Computed values

We ran RPBE on FeB (Pnma) (under uniaxial strain of +2.4% in the [010] direction) and found that its density of states N(E) averaged over approximately EF ± 0.2 eV is 0.785 states/eV per atom, its spin polarization around the Fermi energy is -77.43 % and its maximum local spin moment is 1.166 μ_B. Experiment gives unstrained FeB (Pnma) an ordered moment of 1.1 μB (for Fe, 4 K, magnetisation).